Formula  Space group  System  Method  Remark  Result  measured
ZrIr2Zn  P4/mmm  -0.75% biaxial strain in the (110) plane  LDA  -  volume 14.7 Å³/atom  -
tetragonal intermetallic CdMgPt2Al  I-4m2  -  HSE06  -  lowest optical phonon at the zone centre (negative if imaginary) 71.32 cm⁻¹  -
tetragonal lithium oxide Li2O  P42/mnm  -  HSE06  -  computed band gap 5.19 eV  Li2O (Fm-3m): band gap 8.0 eV
monoclinic tantalum aluminum gallium boride Ta4AlGa3B4  Cm  -  SCAN  doubtful: it includes the strain energy of another functional's geometry  formation energy -0.41 eV/atom  -
orthorhombic Ga3HfNb3Ti3Zr2  Cmm2  -  GGA-PBEsol  -  density of states within about 0.4 eV of the Fermi level 1.044 states/eV per atom; shear modulus (Hill average) 42.97 GPa; Young's modulus (Hill average) 116.0 GPa; highest zone-centre vibration of the computed cell 243.2 cm⁻¹; energy of mixing from HfTiNbGa and ZrTiNbGa in the P4mm structure 0.257 meV/atom; Poisson's ratio (Hill average) 0.350  -
orthorhombic intermetallic Y2Au2Zn  Cmmm  -  r²SCAN  -  volume 22.4 Å³/atom  -
tetragonal copper indium gallium telluride Cu2InGaTe4  I-42m  (001) plane strained biaxially by +1.5%, remaining dimensions unchanged  N12  without LO-TO splitting  highest zone-center phonon frequency 202 cm-1  -
Cs5K3S2Se2  Cm  +2.4% uniaxial strain along [100]  r²SCAN  -  lowest optical phonon at the zone centre (negative if imaginary) 33.72 cm⁻¹; mean electronic relative permittivity 3.205; long-wavelength refractive index (mean over directions) 1.790  -
GaPOS3  P1  +2.4% uniaxial strain along [001], other dimensions held  r²SCAN  without LO-TO splitting  highest zone-center phonon frequency 983 cm-1  -
hexagonal FLuSe  P-6m2  -  r²SCAN  -  density 8.722 g/cm³; mean distance to the nearest neighbour 2.502 Å; lattice constant a 3.908 Å; lattice constant c 3.928 Å; shortest distance from Lu to another atom 2.256 Å  -
NbPt3  I4/mmm  -  GGA-PBEsol  -  lowest optical phonon at the zone centre (negative if imaginary) 117.4 cm⁻¹; resistivity from phonons at 300 K (in the basal plane) 16.13 μΩ cm; resistivity from phonons at 300 K (along c) 14.43 μΩ cm; electron-phonon coupling constant λ 0.304; electrons' mean free path at 300 K 8.606 nm  -
orthorhombic intermetallic MnPd5  Cmmm  -  r²SCAN  -  density 10.92 g/cm³; mean distance to the nearest neighbour 2.745 Å; lattice constant a 3.888 Å; lattice constant b 11.78 Å; lattice constant c 3.899 Å; mean distance from the Mn site to its 12 nearest neighbours 2.751 Å  -